Benchmark for SrZrN2 (R-3m)

Lattice constant c: calculated: HSE06 hybrid DFT 17.72 Å; DFT (PBEsol) 17.61 Å; DFT (PBE) 17.8 Å; r2SCAN meta-GGA 17.77 Å; DFT-LDA 17.49 Å | experiment: 17.676 Å (powder X-ray diffraction)
Lattice constant a: calculated: DFT (PBEsol) 3.347 Å; HSE06 hybrid DFT 3.363 Å; DFT (PBE) 3.387 Å; DFT-LDA 3.322 Å; r2SCAN meta-GGA 3.376 Å | experiment: 3.373 Å (powder X-ray diffraction)